Computed values

Ge2SeTe [R3m, #160] | mBEEF | theoretical direct band gap 1.231 eV
cubic pyrochlore Cd2Nb2O7 | HSE06 | theoretical direct band gap 4.007 eV
Ag2HgSe2SiTe2 [Fmm2, #42] | r2SCAN | theoretical direct band gap 0.256 eV
NaSe [P-1, #2] | LDA (VWN) | theoretical direct band gap 1.003 eV
chalcopyrite GaLiSe2 | HISS | theoretical direct band gap 3.600 eV [observed: band gap = 3.4 eV (powder, optical band gap)]
Ag2SiTe3 [P21/c] | HSEsol+SOC | theoretical direct band gap 1.272 eV
AlNaSSe2 [Cm, #8] | WC (remark: doubtful: the gap is so narrow that the bands may be crossed or inverted) | theoretical direct band gap 0.312 eV
F6K2Ti [Fm-3m, #225] | B3PW91 | theoretical direct band gap 7.488 eV | median of the energy distribution of optical transitions 14.46 eV
cubic CaO3Ti | HSE06 | theoretical direct band gap 3.929 eV [observed: CaO3Ti (orthorhombic perovskite, Pnma): smallest direct gap = 3.5 eV (Gamma-Gamma, approximate)]
AlBiCdTe [R3m, #160] | PBEsol (remark: doubtful: the gap is so narrow that the bands may be crossed or inverted) | theoretical direct band gap 0.064 eV
F4HLi5 [R-3m, #166], biaxial ε_∥ = +3%, (0001) plane | PBEsol | theoretical direct band gap 5.521 eV
Bi2Sb2SSeTe4 [Cm], +1% uniaxial strain along [001] | r²SCAN+D3(BJ) | theoretical direct band gap 0.601 eV
InO4P [Cmmm, #65], [010]–[100] shear strain: +1.8% | HSE06 | theoretical direct band gap 3.137 eV | elastic strain energy 0.509 meV atom⁻¹ | shearing stress 0.906 GPa
RbLiTeI6 [P312] | HSE06 | theoretical direct band gap 2.746 eV | harmonic mean of the directional hole effective masses 6.426 mₑ
H4KMgRb [I4mm, #107], external pressure of 15 GPa | PBE0 | theoretical direct band gap 5.663 eV
Al3As2P [Imm2, #44], biaxial ε_∥ = +3%, (001) plane | HSE06 | theoretical direct band gap 2.373 eV
YCuSe2 [R-3m] | DD-RSH-CAM | theoretical direct band gap 4.092 eV
O8PbSi2Sn [Cmmm, #65], constrained to the SnGeSi2O8 lattice | LMBJ | theoretical direct band gap 3.951 eV
InSe [Pnnm, #58] | r²SCAN50 | theoretical direct band gap 4.363 eV [observed: InSe (layered): smallest direct gap = 1.42 eV (optical)]
BiKS2 [P-3m1, #164] | SCAN | theoretical direct band gap 1.884 eV [observed: BiKS2 (alloy, Fm-3m): band gap = 1.23 eV (diffuse reflectance)]
Au6Cs2SSe3 [Cm, #8], constrained to the Fr2Au6Se3S lattice | HSE06 | theoretical direct band gap 2.560 eV
Al2CO [P-4m2, #115] | HSE06 | theoretical direct band gap 2.331 eV
F3SSe2Y3 [R32, #155] | DSH+SOC | theoretical direct band gap 2.807 eV
Hf2N2Se [Immm, #71] | LC-ωPBE | theoretical direct band gap 8.095 eV